Calculated properties

With PET-OMat, harmonic, on a structure that the potential relaxed and DFT didn't, we obtain for B1 lithium hydride (remark: without LO-TO splitting) an ω_max(Γ) of 604 cm-1. As measured, LiH (Fm-3m) has a highest zone-centre phonon of 590.4 cm⁻¹ (zone-centre TO phonon).

With optB86b-vdW, we obtain for CdCl2 [R-3m] (remark: without LO-TO splitting) an ω_max(Γ) of 224 cm-1.

With PET-OMat, harmonic, on a structure that the potential relaxed and DFT didn't, we obtain for rock-salt PbTe [Fm-3m] (remark: negative for an imaginary frequency, though too near zero to be told from a real one; without LO-TO splitting) an ω_max(Γ) of -8 cm-1. Experimentally, it has a highest zone-centre phonon of 31.69 cm⁻¹ (300 K, zone-centre TO phonon).

With HSEsol, we obtain for CsCl-type TlI [Pm-3m] (remark: without LO-TO splitting) an ω_max(Γ) of 30 cm-1. In experiments on it, the zone-centre TO phonon is 52 cm⁻¹ (CsCl type).